First-principles data

sphalerite (zinc sulfide), (110) slab, 5.7 Å thick; r2SCAN+rVV10; ionization potential (IP): 6.24 eV; vs experiment: ionisation energy = 7.5 eV ((110) face, photoemission)
Ga3AsSb2(100) slab (I-4m2), 8.4 Å thick; PBE+D3(BJ); ionization potential (IP): 4.52 eV
ordered Sn0.5Ge0.5Se (P21/m), two-dimensional crystal, 2-layer slab; LDA; ionization potential (IP): 4.94 eV
ordered In0.4Ga0.6As(11-20) slab (R3m), 6.2 Å thick; LDA; ionization potential (IP): 5.06 eV
beta-gallium oxide(001) slab (C2/m), 11.2 Å thick; LDA; ionization potential (IP): 7.08 eV
GeSb2Se2Te2 (Cm), two-dimensional crystal, 1L; rVV10 (remark: doubtful); ionization potential (IP): 5.94 eV
ordered MgBr0.5Cl1.5 (C2/m), two-dimensional crystal, 1L; r2SCAN+rVV10; ionization potential (IP): 8.24 eV
Ga3P2As(010) slab (Imm2), 11.8 Å thick; RPBE; ionization potential (IP): 5.08 eV
ordered Ga1.5Al0.5S3(010) slab (Cm), 7.3 Å thick; PBE+D3 (remark: doubtful: the cells may differ in a second way, such as a distortion that only some of them made, so their differences needn't come from the stated change); ionization potential (IP): 5.37 eV
alpha-PbF2 (Pnma), (010) surface, 5.8 Å film; PBE; ionization potential (IP): 6.33 eV
ordered MoSe1.4Te0.6 (Cm), two-dimensional crystal, 1L; HSE06@PBE (remark: doubtful); ionization potential (IP): 5.45 eV
RbAlO2 (rubidium aluminate) (Pna21), (010) slab, 4.0 Å thick; PBE+D3(BJ); ionization potential (IP): 4.05 eV
3R-molybdenum disulfide (R3m), two-dimensional crystal, 2-layer slab; HSE06@PBE (remark: doubtful); ionization potential (IP): 5.53 eV; vs experiment: MoS2 (2H monolayer, P63/mmc): ionisation energy = 6.02 eV (monolayer, UPS)
LaSbO4 (lanthanum orthoantimonate) (Pbcn), (001) slab, 7.7 Å thick; PBEsol; ionization potential (IP): 6.33 eV
corundum-type In2O3 (R-3c), (0001) surface, 9.7 Å film; PBEsol; ionization potential (IP): 6.56 eV; vs experiment: In2O3 (Ia-3): ionisation energy = 8.15 eV
GeBiSbTe4 (R3m), two-dimensional crystal, 2-layer slab; r2SCAN+rVV10 (remark: doubtful); ionization potential (IP): 4.34 eV
Ga3SeS2 (C2/m), two-dimensional crystal, 2-layer slab; vdW-DF-cx; ionization potential (IP): 5.69 eV
ordered LiGaSe1.5S0.5(010) slab (Cm), 7.9 Å thick; PBE+D3; ionization potential (IP): 5.65 eV
ordered Sc0.5Al0.5N(11-20) slab (R-3m), 6.1 Å thick; PBEsol; ionization potential (IP): 3.85 eV
wurtzite magnesium oxide(11-20) slab, 8.3 Å thick; PBE; ionization potential (IP): 5.57 eV; vs experiment: MgO (Fm-3m): ionisation energy = 6.7 eV (MIES)
GeH (germanium monohydride), neutral Ge vacancy in a sheet, 36-atom supercell; rev-vdW-DF2; ionization potential (IP): 4.58 eV
Si2AsP, neutral As-on-P antisite (site 1 of 3) in a sheet, 36-atom cell; LDA (remark: doubtful); ionization potential (IP): 5.85 eV
Cd2CaAs2(11-20) slab (P-3m1), 6.7 Å thick; PBE0@PBE; ionization potential (IP): 5.05 eV
ordered KCd0.5Zn0.5Bi(11-20) slab (P-6m2), 9.6 Å thick; r2SCAN; ionization potential (IP): 3.94 eV
Y3C2I(11-20) slab (P-3m1), 7.5 Å thick; HSEsol; ionization potential (IP): 3.17 eV
ordered SnSi1.5Ge0.5C2(11-20) slab (P3m1), 6.9 Å thick; revPBE; ionization potential (IP): 4.19 eV
alpha-Sn (Fd-3m), (111) surface, 3.8 Å film, hydrogen-capped; PBEsol; ionization potential (IP): 4.92 eV
ordered Sc0.75In0.25N(110) slab (P4/mmm), 6.8 Å thick; PBE; ionization potential (IP): 3.92 eV
WCu2S2Se2 (Fmm2), two-dimensional crystal, 1L; PBE+D3(BJ) (remark: doubtful); ionization potential (IP): 5.26 eV
zinc-blende GaN (F-43m), (110) surface, 11.2 Å film; PBE; ionization potential (IP): 5.74 eV; vs experiment: GaN (P63mc): ionisation energy = 7.5 eV (p-type; sum of electron affinity and band gap)
Al3Sb2P(100) slab (I-4m2), 10.6 Å thick; RPBE; ionization potential (IP): 4.76 eV
BN (boron nitride), Al-on-B substitution in a sheet, site fraction 1/16; r2SCAN+rVV10 (remark: doubtful); ionization potential (IP): 6.07 eV